crystal & symmetry & system & method & calculated E_g [eV] & experiment \\
\hline
In2AuCuPd6 & No. 5 & 1:1 superlattice & HSE06 & 0.00 & - \\
MnLi2Br4 & No. 65 & - & EV93 & 2.04 & - \\
GaAlNi4Si2Ge4 & No. 1 & 1:1 superlattice & HSE06 & 0.00 & - \\
BiYO3 & No. 164 & 2:2 superlattice & GW (G0W0 from HSE06) & 3.41 & BiYO3 (defective fluorite-type cubic, Fm-3m): smallest direct gap = 3.6 eV (film, spectroscopic ellipsometry and optical transmission) \\
Ni2CoFe & No. 123 & - & HSE06 & 0.00 & - \\
VBi2SbO8 & No. 82 & 1:1 superlattice & HSE06 & 3.67 & - \\
Cd2Pb4Se3S3 & No. 59 & 2:2 superlattice & HSE06 & 0.96 & - \\
WO3 & No. 173 & - & DD-r²SCANH & 3.92 & WO3 (P21/c): band gap = 2.7 eV (n-type) \\
InScO3 & No. 161 & - & LDA & 2.78 & - \\
Cu2PtAg & No. 10 & 1:1 superlattice & rSCAN & 0.00 & - \\
Ti2CdZnO6 & No. 146 & 2:2 superlattice & PBEsol & 2.72 & - \\
BiScBa2N6 & No. 123 & 2:2 superlattice & HISS & 0.00 & - \\
BiIn2CuPd & No. 156 & - & AM05 & 0.00 & - \\
Ni4LuYSb2 & No. 187 & 1:1 superlattice & r2SCAN & 0.00 & - \\
TiTa & No. 129 & 2:2 superlattice & LDA & 0.00 & - \\
Cu2Ir4TiZr & No. 123 & 1:1 superlattice & WC & 0.00 & - \\
RbKBr2F2 & No. 67 & 2:2 superlattice & HSE06 & 3.53 & - \\
InSc3Se3S3 & No. 146 & 1:1 superlattice & r2SCAN & 1.43 & - \\
ZnSiO3 & No. 161 & - & r²SCANh & 5.54 & - \\
PtMnS4 & No. 12 & - & HSE03 & 0.00 & - \\
rock-salt ZnS & No. 225 & - & HSE06 & 0.72 & ZnS (zinc blende, F-43m): band gap = 3.7 eV \\
wurtzite-derived Mg2PN3 & - & - & r²SCANh & 5.10 & optical gap = 5.0 eV (at an unstated temperature, by diffuse reflectance spectroscopy) \\
ScN & No. 136 & - & PBEsol & 1.95 & ScN (Fm-3m): band gap = 0.9 eV \\
Ba2MoWO8 & I-4 & 1 + 1 superlattice & DD-r²SCANH & 7.22 & - \\
Si2SnGe & No. 115 & 1:1 superlattice & LC-ωPBE & 4.98 & - \\
LuLaO3 & No. 10 & 1:1 superlattice & LDA & 3.25 & LuLaO3 (perovskite, Pnma): optical gap = 5.6 eV \\
Al2PSb & No. 166 & - & PBEsol & 0.00 & - \\
Sn2Cu2Ca & No. 12 & - & HSE06 & 0.00 & - \\
WMoZr2Se8 & No. 6 & 1:1 superlattice & LDA & 0.00 & - \\
TaNbAs4 & P2/c & 2 + 2 superlattice & LDA & 0.00 & - \\
LiCo2Ge & No. 225 & - & HSE03 & 0.00 & - \\
Cu2CsCl2I & No. 11 & - & r2SCAN & 2.47 & - \\